First-principles data

According to PBEsol+D3(BJ), zincblende InSb (space group #216) has a bulk modulus K of 46 GPa. Experimentally, InSb (F-43m) has a bulk modulus of 47 GPa (zincblende).
According to PBEsol, YIn4N5 (space group I4/mmm) has a bulk modulus K of 172 GPa.
At the SevenNet-l3i5 (machine-learned potential) level, Ge2SSe (space group #166) shows a bulk modulus K of 55 GPa.
At the SevenNet-0 (machine-learned potential) level, HfTi2Nb2N5 (space group R3m) shows a bulk modulus K of 271 GPa.
According to PET-OMat-S (machine-learned potential), MnFePt6 (space group #123) has a bulk modulus K of 196 GPa.
According to SevenNet-l3i5 (machine-learned potential), LuLaTa2O8 (space group #3) has a bulk modulus K of 102 GPa.
According to LDA, tetragonal WSi2 has a bulk modulus K of 243 GPa. When it is measured, the bulk modulus is 222 GPa.
According to PBE, Y2RhZn (space group P4/mmm) has a bulk modulus K of 79 GPa.
At the PET-OMAD-S (machine-learned potential) level, In2BP2As (space group Imm2) shows a bulk modulus K of 78 GPa.
According to PBEsol, SnGe2SiO8 (space group #65) has a bulk modulus K of 229 GPa.
According to r²SCAN+D4, cubic GaSb (using the GaBi cell parameters) has a bulk modulus K of 32 GPa. Experiment gives unstrained GaSb (cubic, F-43m) a bulk modulus of 55 GPa.
At the PET-OMat-S (machine-learned potential) level, LuVHg (space group #107) (remark: not the ground state) shows a bulk modulus K of 73 GPa.
At the PBE level, Ti5Nb2N7 (space group #12) shows a bulk modulus K of 285 GPa.
According to r2SCAN, C15 HfNi2 has a bulk modulus K of 194 GPa.
According to rigid-ion Morse (force field), GeSiO4 (space group #216) has a bulk modulus K of 123 GPa.
According to PBE+D3(BJ), zincblende AlAs has a bulk modulus K of 72 GPa. In experiments on AlAs (F-43m), the bulk modulus is 77 GPa (zincblende).
At the PET-OMat-S (machine-learned potential) level, In3BSb4 (space group #6) shows a bulk modulus K of 44 GPa.
At the MACE-MPA-0 (machine-learned potential) level, Li2HSeCl (space group #74) shows a bulk modulus K of 14 GPa.
At the MACE-MPA-0 (machine-learned potential) level, Sr3GaNbO7 (space group #107) shows a bulk modulus K of 96 GPa.
According to RPBE, SiGe (space group P63/mmc) has a bulk modulus K of 63 GPa.
At the PBEsol level, stishovite (SiO2) (space group #136) shows a bulk modulus K of 289 GPa. As measured, it has a bulk modulus of 306 GPa (rutile type, single crystal, Brillouin scattering).
At the PBEsol level, K2CuPCl6 (space group #225) shows a bulk modulus K of 41 GPa.
According to PBE+D3(BJ), BiSbSe3 (space group #160) has a bulk modulus K of 41 GPa.
According to PET-MAD-S 1.6 (machine-learned potential), MgSiPAs (space group #160) has a bulk modulus K of 57 GPa.
According to optB86b-vdW, Ni (space group #225) has a bulk modulus K of 212 GPa. Experimentally, it has a bulk modulus of 177.3 GPa (fcc).
At the PET-OMat-S (machine-learned potential) level, B5AlN4P2 (space group #8) shows a bulk modulus K of 112 GPa.
According to PET-OMat-S (machine-learned potential), cubic ZrN has a bulk modulus K of 239 GPa. Measurements on ZrN (Fm-3m) find a bulk modulus of 216 GPa (single crystal, from measured single-crystal elastic constants).
According to PET-MAD-S 1.6 (machine-learned potential), TaNb3N4 (space group #25) (remark: doubtful: it relaxed to a cell whose proportions differ from the given one's by over 8%) has a bulk modulus K of 277 GPa.
According to PET-OMat-S (machine-learned potential), PbSi4Ge5 (space group Cm) has a bulk modulus K of 61 GPa.
According to PET-OMat-S (machine-learned potential), MnPtNi (space group #156) (remark: not the ground state) has a bulk modulus K of 135 GPa.
According to PBEsol, CsCl-type TiZn has a bulk modulus K of 126 GPa.
At the SevenNet-l3i5 (machine-learned potential) level, La2AsO2 (space group #139) shows a bulk modulus K of 54 GPa.